Computed values

1. ordered Mg0.5Zn0.5O (space group R-3m, no. 166), +0.8% equibiaxial strain in (0001): rigid-ion Morse (force field) average volume per atom 9 Å³ per atom
2. Pd1 V3 Zn8 (space group P4/mmm, no. 123): DFT-LDA (remark: not the ground state) average DOS within approximately ±0.4 eV of the Fermi level 0.710 states/eV per atom, spin polarization ratio near the Fermi energy 7.86 %, maximum atom-resolved spin moment 1.104 Bohr magnetons
3. As5 Ga6 P1 (space group P3m1, no. 156): DFT (PBE) electron effective mass m* 0.03 m₀
4. Bi2FeAlO6 (space group R-3): SevenNet-l3i5 (machine-learned potential) average volume per atom 12 Å³ per atom
5. Cs1 Ga1 Se1 Te1 (space group Fmmm, no. 69): DFT (PBEsol) calculated direct gap Eg,dir 1.760 eV
6. Ca1 F2 (space group P42/mnm, no. 136): HSE06@PBE calculated energy band gap 8.9 eV [measured: Ca1 F2 (Fm-3m): band gap 11.8 eV]
7. CeNO4 (space group I41/amd): SevenNet-l3i5 (machine-learned potential) (remark: without LO-TO splitting) ω_max(Γ) 756 1/cm
8. Ta2Si3C5 (space group P3m1), +1.5% uniaxial strain along [0001]: MACE-MPA-0 (machine-learned potential) average volume per atom 12 Å³ per atom
9. Pb1 Si7 (space group I-42m, no. 121): DFT-LDA average volume per atom 22 Å³ per atom
10. wurtzite AlAs (space group P63mc): DFT (r2SCAN) vL (polycrystal) 6.029 km s⁻¹, polycrystalline shear wave velocity 3.433 km s⁻¹, Debye characteristic temperature from elastic data 400.3 K [measured: AlAs (F-43m): longitudinal speed of sound 5.7 km/s (approximate, derived from GaAs/AlAs superlattice line frequencies with elastic model, along growth axis, Raman folded acoustic phonons); AlAs (cubic, F-43m): Debye temperature 417 K (300 K)]
11. Li1 Mn1 O3 Rb1 (space group Cmcm, no. 63): PBE+U maximum atom-resolved spin moment 2.960 Bohr magnetons
12. Al1 Cl4 Cu1 (space group P2/m, no. 10): hybrid DFT (HSE06) calculated direct gap Eg,dir 3.661 eV [measured: Al1 Cl4 Cu1 (P-42c): optical gap 4.39 eV (powder, diffuse reflectance)]